Calculated properties

With HSE06, we obtain for a (001) film of Ag8Zn2Ga (about 12 Å thick (on the ordered crystal's own axes), with Au for the outermost Ag) a workfunction of 4.38 eV.
With v2-sregTM, we obtain for the (1 1 0) surface of CrTaC2 [P4/mmm, #123] (6.5 Å thick film) a workfunction of 4.03 eV.
With HSE06, we obtain for the (1 0 1) surface of PdTl2 [I4/mcm, #140] (6.5 Å thick film) a workfunction of 3.85 eV.
With HSE06, we obtain for a (100) film of Au3CuIn (~8 Å thick, indexed on the ordered crystal's axes, outermost In replaced by Ga) (remark: doubtful) a workfunction of 4.56 eV.
With r2SCAN-L, we obtain for the (10-11) surface of Au3Cu [P6_3/mmc, #194] (10.1 Å thick film) a workfunction of 4.70 eV.
Calculations on the (11-20) surface of BaIrNiCu [R3m, #160] (8.4 Å thick film) with HSE06 yield a workfunction of 3.22 eV.
With HSE06, we obtain for the (11-20) surface of Pt2Ni3Sn4 [P3m1] (4.2 Å film) a workfunction of 4.49 eV.
Calculations on the (0 0 1) surface of β-LiSn (17.1 Å thick film) with optB88-vdW yield a workfunction of 3.83 eV.
Calculations on the (11-20) surface of Pb4SnSeTe4 [R-3m, #166] (6.7 Å thick film) with PBEsol yield a workfunction of 4.20 eV.
With r2SCAN, we obtain for a (101) film of Ti4SiBi2 (about 9 Å thick (on the ordered crystal's own axes), with Zr for the outermost Ti) a workfunction of 3.45 eV.
With LDA, we obtain for a (10-10) film of K2AlF6 (~10 Å thick, indexed on the ordered crystal's axes, outermost K replaced by Na) a workfunction of 8.76 eV.
With HSE06, we obtain for the (1 1 0) surface of AuZnGe [F-43m, #216] (6.4 Å thick film) (remark: doubtful) a workfunction of 4.49 eV.
Calculations on the (1 0 0) surface of Bi2CuO4 [I4/mmm, #139] (9.8 Å thick film) with LDA yield a workfunction of 5.05 eV. Experiment gives Bi2CuO4 (P4/ncc) a work function of 5.79 eV (film, UPS secondary-electron cutoff).
Calculations on the (0001) surface of Ni3Au2In2 [R-3m] (13.3 Å film) with LDA yield a workfunction of 4.91 eV.
Calculations on the (110) surface of Mn2FeGa [F-43m] (4.0 Å film) with HISS (remark: doubtful) yield a workfunction of 4.39 eV.
With HSE06, we obtain for the (11-20) surface of AuSn2Sb [R-3m] (6.3 Å film) a workfunction of 4.27 eV.